Simulation summary

compound; space group; case; lab value; theory; atomic volume [Å^3/atom]
Ni₂MnHg; #225; -; -; PBE; 14.0
MgLa₂TiO₆; #148; -; MgLa2TiO6 (P21/c): volume 12.10 Å³/atom (diffraction); PBEsol; 12.0
HfPtSe₄; #10; -2.4% (100) biaxial strain; -; PBE+D3(BJ); 21.8
orthorhombic tridymite (SiO₂); #20; -; volume 15.08 Å³/atom (diffraction); Vashishta (force field); 14.4
W₂MoO₉; #65; -1.5% (001) biaxial strain; -; PBEsol; 14.6
In₃As₂Sb; #156; -; -; LDA; 29.6
Ru; #225; -; Ru (P63/mmc): volume 13.55 Å³/atom (diffraction); BLYP; 14.6
awaruite (Ni₃Fe); -; -; volume 11.14 Å³/atom (diffraction); BLYP; 11.6
ordered Sn₀.₂₅Si₀.₇₅O₂; #160; -; -; PBEsol; 19.8
anti-Ruddlesden-Popper Ba4Sb2O; I4/mmm; -; volume 33.55 Å³/atom (diffraction); r2SCAN; 36.5
ZnSnPAs; #24; -; -; r2SCAN; 23.9
Al₃V₃N₈; #6; -; -; PBEsol; 11.7
Pb₃S₂Se; #139; +1% (001) biaxial strain; -; PET-OMat-S (machine-learned potential); 28.6
Eu₄PdGe₁₂; #139; -; -; PBE+U; 21.2
CdZn₃S₃Te; #156; -; -; Stillinger-Weber (force field); 23.3
AcN; #186; -; -; MACE-MPA-0 (machine-learned potential); 25.1